Computed values

Within PET-OMAD-S (machine-learned potential), GaIn3AlN5 (R3m) (-1.5% uniaxial strain along [11-20]) is found to have an E(ε) − E(0) of 1.727 meV/atom and a σ (uniaxial, tension positive) of -2.707 GPa.
CdCoF5 (Immm) (+1.2% shear strain between [010] and [001]) was studied in r²SCAN (remark: doubtful: two programs disagree under PBEsol), where its net magnetic moment μ equals 0.57 μB/atom.
Nb7Ni (R-3m) (-1% uniaxial strain along [11-20]) was studied in r²SCAN, where its mean density of states in a window of roughly ±0.4 eV centred on EF equals 0.950 states/eV per atom, its E(ε) − E(0) equals 0.651 meV/atom and its σ (uniaxial, tension positive) equals -1.248 GPa.
NaLaTa2O6 (Fm-3m, no. 225) was studied in PBEsol, where its K0 equals 211 GPa.
NiCdF6 (R-3, no. 148) was studied in mBJ, where its direction-averaged hole mass mh (harmonic mean) equals 4.591 m_e.
Within SOGGA, Ba4RhAu (C2/m) is found to have a formation energy of -0.27 eV per atom.
ZrIr2SiGe (I4mm) (-4.5% uniaxial strain along [001], other dimensions held) was studied in r²SCAN, where its mean density of states in a window of roughly ±0.4 eV centred on EF equals 0.329 states/eV per atom, its E(ε) − E(0) equals 41.51 meV/atom and its σ (uniaxial, tension positive) equals -19.25 GPa.
Within r²SCAN, ZnAl4As4S (R3m, no. 160) (-1.2% biaxial strain parallel to (0001)) is found to have a calculated Eg of 1.72 eV.
Within r²SCAN, CdSnP2 (P-4m2) is found to have a V/N of 25.5 Å³/atom.
Pb2SnS3 (Pmmn, no. 59) (-0.5% biaxial strain parallel to (001)) was studied in HSE06, where its V/N equals 26.5 Å³/atom.
BeCd5S2Te4 (P3m1, no. 156) was studied in HSE06, where its electron band mass equals 0.15 m_e.
Pt5NiPd4 (P4/mmm, no. 123) (using the Pt5NiCu4 cell parameters) was studied in PBEsol, where its net magnetic moment μ equals 0.04 μB/atom.
Within HSE06, Ni2BiCuIn8 (P422, no. 89) is found to have a calculated Eg of 0.00 eV.
In3NP2 (P3m1) (+0.8% biaxial strain in the (0001) plane) was studied in SevenNet-l3i5 (machine-learned potential), where its V/N equals 22.6 Å³/atom.
Within vdW-DF-cx, Ba2YFe3O8 (P4/mmm, no. 123) (-2.25% biaxial strain parallel to (100)) is found to have a mean density of states in a window of roughly ±0.4 eV centred on EF of 0.442 states/eV per atom, an electron spin polarization in an energy window around EF of -40.01 % and a largest atomic spin magnetic moment of 3.522 μ_B. As measured, unstrained Ba2YFe3O8 (P4/mmm) has an ordered moment of 3.49 μB (for Fe, 295 K, neutron powder diffraction).
Within PET-OMAD-S (machine-learned potential), CdHg5S5Se (P3m1, no. 156) is found to have a V/N of 25.8 Å³/atom.
Nb8Au (I4/mmm) (+1% biaxial strain in the (001) plane) was studied in HSE12s, where its V/N equals 17.9 Å³/atom.
Within HSE12+SOC, W3Mo3Ni2 (P4mm, no. 99) is found to have a mean density of states in a window of roughly ±0.2 eV centred on EF of 0.547 states/eV per atom.
orthorhombic BaCu2Se2 (+3% biaxial strain parallel to (001)) was studied in LDA, where its E(ε) − E(0) equals 13.12 meV/atom and its ⟨σ∥⟩ (tension positive) equals 3.275 GPa.
Within PBEsol, hafnia (P42/mnm, no. 136) (using the TaO2 cell parameters) is found to have a calculated Eg of 3.11 eV. Measurements on unstrained HfO2 (phase not stated) find a band gap of 5.78 eV.
Within PET-OMAD-S (machine-learned potential), Ca3RhCu (P21/m, no. 11) is found to have a V/N of 23.8 Å³/atom.
Within r²SCAN, AgLi2PSe4 (I-42m, no. 121) (remark: doubtful) is found to have a cell parameter along the c axis of 10.66 Å.
Within PBEsol, ZnPb2S2Se (C2, no. 5) (remark: doubtful) is found to have a mean high-frequency relative permittivity of 13.01 and a n∞ (orientational average) of 3.607.
TlPbSbBr6 (P312, no. 149) was studied in PET-OMAD-S (machine-learned potential), where its K0 equals 14 GPa.